Simulation summary

* GeSiC$_{3}$ (space group #166): optB88-vdW cell volume per atom 10.6 Å^3/atom
* KTlIn2F4 (space group Pm): GGA-PBEsol cell volume per atom 19.4 Å^3/atom
* B3Sb2P (space group Cmc21): r²SCAN-L cell volume per atom 15.7 Å^3/atom
* MgBiS$_{2}$I (space group #12): r²SCAN cell volume per atom 26.1 Å^3/atom
* CaRh$_{2}$GaSi (space group #107): GGA-PBEsol cell volume per atom 17.1 Å^3/atom
* SnPbGe$_{2}$Si$_{2}$ (space group #2): r²SCAN cell volume per atom 26.2 Å^3/atom
* LaLiBi2 (space group P4/nmm): HSE cell volume per atom 28.1 Å^3/atom
* ZrNiCuAl (space group #216), (001) biaxial strain, ε = +1.5%: MS-PBEl cell volume per atom 14.7 Å^3/atom
* Ca$_{2}$MgAsSb (space group #36): PET-OMAD-S (machine-learned potential) cell volume per atom 27.2 Å^3/atom
* stannite Cu2ZnGeSe4 (space group I-42m), +2% biaxial strain in the (001) plane: HISS cell volume per atom 22.1 Å^3/atom; vs lab value: unstrained Cu2ZnGeSe4 (I-42m): volume 21.73 Å³/atom (diffraction)
* Rb$_{2}$TlSbO$_{4}$ (space group #44): MACE-MPA-0 (machine-learned potential) cell volume per atom 24.0 Å^3/atom
* BaZrSb$_{2}$O$_{8}$ (space group #164): SevenNet-l3i5 (machine-learned potential) cell volume per atom 19.0 Å^3/atom
* diamond cubic tin: r²SCAN cell volume per atom 35.4 Å^3/atom; vs lab value: volume 34.19 Å³/atom (diffraction)
* Ti2TaMo2 (space group R-3m): MACE-MPA-0 (machine-learned potential) cell volume per atom 16.4 Å^3/atom
* V$_{2}$MoCr (space group #216), (001) biaxial strain, ε = +1.5%: LDA cell volume per atom 12.9 Å^3/atom
* RhPdCuAl (space group F-43m): PET-OMAD-S (machine-learned potential) cell volume per atom 13.0 Å^3/atom
* CdO (space group P3m1): B3PW91 cell volume per atom 16.6 Å^3/atom; vs lab value: CdO (Fm-3m): volume 12.94 Å³/atom (diffraction)
* CsIrS2 (space group R-3m): GGA-PBEsol cell volume per atom 25.2 Å^3/atom
* SeF6 (space group Im-3m), at 8 GPa: LDA cell volume per atom 11.9 Å^3/atom
* Ti3Ga (space group Pm-3n): r²SCAN cell volume per atom 16.2 Å^3/atom; vs lab value: Ti3Ga (P63/mmc): volume 16.54 Å³/atom (diffraction)
* Ta2VCu (space group P42/mmc): BEEF-vdW cell volume per atom 15.9 Å^3/atom
* HfZrTi$_{2}$N$_{4}$ (space group #139): PET-OMAD-S (machine-learned potential) cell volume per atom 10.5 Å^3/atom
* SOF2 (space group P1): rVV10 (remark: doubtful) cell volume per atom 16.6 Å^3/atom
* Ta$_{2}$W$_{2}$Ir (space group #139): optB88-vdW cell volume per atom 16.7 Å^3/atom
* Li$_{2}$AuI (space group #225): GGA-PBEsol cell volume per atom 20.7 Å^3/atom
* GeSi4 (space group Imm2): GFN1-xTB (tight binding) cell volume per atom 22.4 Å^3/atom
* Sc$_{5}$AlN$_{6}$ (space group #164): GGA-PBEsol cell volume per atom 10.7 Å^3/atom
* HgTlInSnBr$_{4}$ (space group #8): HSEsol cell volume per atom 31.8 Å^3/atom
* Hf2TaSe4Te2 (space group P3m1), +0.5% uniaxial strain along [1-100]: r²SCAN+D3(BJ) cell volume per atom 25.9 Å^3/atom
* Hf2ZrTa3Cu2 (space group I4mm): r²SCAN cell volume per atom 18.1 Å^3/atom
* Ba2AgP (space group R-3m): GGA-PBEsol cell volume per atom 36.6 Å^3/atom
* LaYPtRh (space group #38): optPBE-vdW cell volume per atom 23.5 Å^3/atom